Simulation summary

Crystal & Symmetry & Functional & Remark & Result & expt. \\
\hline
beta-Gd$_2$B$_4$O$_9$ & - & r²SCAN & the magnetic order is undecided & maximum local moment m$_{max}$ 6.88 μB; net magnetization 0.00 T; magnetic energy difference ΔE = E$_{other}$ − E$_{FM}$ (lowest-energy other order) -1 meV per magnetic atom & - \\
Sc$_5$Ge$_2$ & C2/c, monoclinic & r²SCAN & the magnetic order is undecided & maximum local moment m$_{max}$ 0.30 μB; net magnetization 0.00 T; Fermi-level spin polarization magnitude 0.00 %; magnetic energy difference ΔE = E$_{other}$ − E$_{FM}$ (lowest-energy other order) -3 meV per magnetic atom & - \\
ErMoF$_6$ & P312, trigonal & r2SCAN+U & 4f moments left out; the magnetic order is undecided & maximum local moment m$_{max}$ 1.77 μB; net magnetization 0.29 T; magnetic energy difference ΔE = E$_{other}$ − E$_{FM}$ (lowest-energy other order) 0.0 meV per magnetic atom & - \\
CeBr2 & P63/mmc & r2SCAN+rVV10 & the magnetic order is undecided & maximum local moment m$_{max}$ 1.39 μB; net magnetization 0.24 T; magnetic energy difference ΔE = E$_{other}$ − E$_{FM}$ (lowest-energy other order) 0.0 meV per magnetic atom & - \\
Ni$_3$Zn & I4/mmm, tetragonal & r²SCAN & - & maximum local moment m$_{max}$ 0.72 μB; net magnetization 0.41 T; Fermi-level spin polarization magnitude 62 %; magnetic energy difference ΔE = E$_{other}$ − E$_{FM}$ (lowest-energy other order) 34 meV per magnetic atom & - \\
ScNbSi & Pnma, orthorhombic & r²SCAN & the magnetic order is undecided & maximum local moment m$_{max}$ 0.18 μB; net magnetization 0.12 T; Fermi-level spin polarization magnitude 16 %; magnetic energy difference ΔE = E$_{other}$ − E$_{FM}$ (lowest-energy other order) 0.0 meV per magnetic atom & - \\
manganese phosphorus triselenide & R$\bar{3}$, rhombohedral & r2SCAN+rVV10 & - & maximum local moment m$_{max}$ 4.38 μB; net magnetization 0.00 T; magnetic energy difference ΔE = E$_{other}$ − E$_{FM}$ (lowest-energy other order) -45 meV per magnetic atom & ordered moment = 4.67 μB (for Mn, give or take 0.15, at 15 K, by neutron total scattering, on a powder) \\
Fe$_3$Pd$_5$ & Cmmm, orthorhombic & r²SCAN & - & maximum local moment m$_{max}$ 3.43 μB; net magnetization 1.20 T; Fermi-level spin polarization magnitude 56 %; magnetic energy difference ΔE = E$_{other}$ − E$_{FM}$ (lowest-energy other order) 25 meV per magnetic atom & - \\